Computed values

Sr (space group Im-3m), +0.75% biaxial strain in the (111) plane
functional: r2SCAN+rVV10
cell volume per atom: 55.6 Å³ per atom
expt.: unstrained Sr (Fm-3m): volume 56.32 Å³/atom (diffraction)